Simulation summary

| compound | space group | case | functional | remark | result | measured |
|---|---|---|---|---|---|---|
| NbSi2CGe2 | Imm2 | - | GGA-PBE | - | formation energy 0.27 eV per atom | - |
| cubic BaZrO3 | Pm-3m | biaxially strained by -1.2% in the (110) plane | GGA-PBE | without LO-TO splitting | highest zone-center phonon frequency 504 cm⁻¹ | unstrained BaZrO3 (cubic perovskite, Pm-3m): highest zone-centre phonon = 516 cm⁻¹ (single crystal, infrared reflectivity with Kramers-Kronig analysis) |
| cesium vanadium oxide (Cs4V5O12) | P-3m1 | - | PBE+U | - | formation energy -2.12 eV per atom | - |
| TaNbN2 | P3m1 | - | MACE-MPA-0 (machine-learned potential) | without LO-TO splitting | highest zone-center phonon frequency 481 cm⁻¹ | - |